DFT results

Calculations on a hexagonal Gd3Mg3In2Pb(11-21) slab [P-62m, #189] with r2SCAN+rVV10 yield an E_surf of 1.03 J m-2.
With DFT (r2SCAN), we obtain for Dy2O2(CO3) [Cmcm] a compression modulus of 146 GPa.
Calculations on AuCu3-type YTl3 with DFT (r2SCAN) yield a magnetic moment per atom of 0.00 μB/atom.
Calculations on interstitial Cl in Ti2NbSn [Cmcm] with DFT (r2SCAN) yield a Cl binding energy (one added atom) of -0.86 eV, a partial atomic volume of a single added Cl atom of 18.0 Å^3 and a ΔM_tot of the cell on adding one Cl atom of 0.00 Bohr magnetons.
Calculations on the (11-22) surface of FeAs [P63/mmc] with DFT (r2SCAN) yield an E_surf of 0.87 J m-2.
Calculations on a tetragonal Ag16Mg7SnGe8O32(123) slab [I-4, #82] with DFT (r2SCAN) (remark: perhaps lowered by a distortion) yield an E_surf of 0.85 J m-2.
Calculations on BaCdP [C2/m] with HSE06 with spin-orbit coupling where it matters, at 300 K yield a valence-band DOS effective mass md* from HSE06 of 2.23 m_0.
With DFT (r2SCAN), we obtain for cubic Ag3TaTe4 [P-43m, #215] a compression modulus of 20 GPa.
With DFT (r2SCAN), we obtain for Ta4GaSi [P4/mcc] a volumetric mass density of 13.88 g/cc, an E_compound − E_competing phases of 10 meV/atom, a crystal binding energy relative to isolated atoms of 7.02 eV/atom and a density of states at the Fermi energy of 0.54 per eV per atom.
Calculations on hexagonal SrNi3Ge2 [P63/mmc, #194] with DFT (r2SCAN) yield a cell volume per atom of 16.6 Å3/atom.
With DFT (r2SCAN), we obtain for HoCoNi [Imma] a cell volume per atom of 14.9 Å3/atom.
Calculations on Ca3MoO6 [R-3] with DFT (r2SCAN) yield a theoretical band gap Eg of 2.98 eV.
With DFT (r2SCAN), we obtain for an anti-ThCr2Si2-type Gd2BiO2(103) slab an E_surf of 0.82 J m-2.
With the study of doping limits (r2SCAN, against HSE06's band edges), we obtain for monoclinic BeAl2SiN4 [Pc, #7] a p-type doping limit relative to the valence band maximum of 2.25 eV and an n-type doping limit below the CBM of 2.03 eV.
Calculations on a trigonal MoGaGe(0001) slab [P3212, #153] with DFT (r2SCAN) yield a work function of 4.17 eV.
Calculations on tetragonal Ag8InAl7Te16 [I-4, #82] with HSEsol yield a cell volume per atom of 30.1 Å3/atom.
With DFT (r2SCAN), we obtain for the neutral O vacancy in triclinic AgAsO3 [P-1, #2] (oxygen chemical potential at its upper limit) an energy of formation of 1.31 eV.
With DFT (r2SCAN), we obtain for BiGaTeO6 [P-31c] a magnetic moment per atom of 0.00 μB/atom.
Calculations on trigonal CaBe2N2 [P-3m1, #164] with DFT (r2SCAN) yield a volumetric mass density of 3.14 g/cc, an E_compound − E_competing phases of 93 meV/atom and a crystal binding energy relative to isolated atoms of 5.03 eV/atom.
With DFT (r2SCAN), we obtain for a tetragonal Zn3BeO4(110) slab [I-42m, #121] an E_surf of 1.22 J m-2.
Calculations on an orthorhombic SrCd2(011) slab [Imma, #74] with DFT (r2SCAN) (remark: on (011), next to Cd) yield a dissociative chemisorption energy of H2 with fragments on neighbouring sites at the r²SCAN level of -0.01 eV.
Calculations on orthorhombic K2Mg3SnP4 [C222, #21] with hybrid DFT (HSE06) yield a cell volume per atom of 26.1 Å3/atom.
With r2SCAN+rVV10, we obtain for orthorhombic PtSbI [Pmmn, #59] a cell volume per atom of 29.5 Å3/atom.
With the study of a defect (r2SCAN, against HSE06's band edges, with one trapped carrier's self-interaction removed), we obtain for Ti on Sn's site in ilmenite-type MgSnO3 [R-3] an energy of formation of the defect with the Fermi energy at the gap centre, in the growth limit that favours it of 0.31 eV.
With hybrid DFT (HSE06), we obtain for Bi2Au4O5 [Pnna] a theoretical smallest direct band-gap energy Eg,dir of 2.12 eV, a volumetric mass density of 11.18 g/cc and an E_compound − E_competing phases of 113 meV/atom.
With r2SCAN+rVV10, we obtain for the (110) surface of Rb2GeSe3 [C2/m] an E_surf of 0.25 J m-2.
Calculations on a tetragonal silver orthosilicate(101) slab [P42/n, #86] with DFT (r2SCAN) yield an E_surf of 0.62 J m-2.
Calculations on SrAlF5 [P21/c] with DFT (r2SCAN) yield a cell volume per atom of 12.6 Å3/atom. In experiments on it, the volume is 12.76 Å³/atom (295 K, diffraction).
With r2SCANh, we obtain for cubic Mg3Hg12RuS16 [I-43m, #217] a theoretical band gap Eg of 0.63 eV.
With r2SCAN+rVV10, against HSE06's band edges, we obtain for H at an interstitial site in tetragonal NaAg4F5 [I4/m, #87] a formation energy of H_i⁺ at the VBM of -1.45 eV.
With DD-RSH-CAM, we obtain for rhombohedral CdSnF6 [R-3, #148] a theoretical fundamental gap at the DD-RSH-CAM level of 10.22 eV.
With DFT (r2SCAN), we obtain for orthorhombic Nd3Ni2Ga3 [Cmcm, #63] an E_form of -0.58 eV/atom.